Calculated properties

monoclinic Li₄AgF₅ in C2/m / PET-MAD-S 1.6+D3(BJ) (machine-learned potential) / Voigt–Reuss–Hill shear modulus 30.49 GPa / isotropic Young's modulus in the Voigt–Reuss–Hill (VRH) scheme 78.82 GPa
TiSi in Cmmm / PBE (remark: without LO-TO splitting) / highest-frequency Γ mode without LO–TO splitting 352 cm-1
trigonal Al₂NP in P3m1 / r2SCAN / E_f -0.8 eV/atom
anatase (TiO₂), uniaxial [110] strain of -2% / SCAN / calculated band gap 2.6 eV; vs experiment: unstrained TiO2 (anatase, I41/amd): band gap = 3.2 eV
trigonal GeBi₃SbS₇ in P3m1 / LDA / calculated band gap 0.4 eV
hexagonal FeGe in P6/mmm, without spin polarization / PBE / volume 14 A^3/atom; vs experiment: FeGe (P213): volume = 12.89 Å³/atom (diffraction)
orthorhombic BaAg₂TiSe₄ in I222, biaxial ε∥ = +2%, (001) plane / PET-MAD-S 1.6 (machine-learned potential) / volume 28 A^3/atom
tetragonal MnFePt₂ in P4/mmm / PBEsol (remark: not the ground state) / E_f -0.2 eV/atom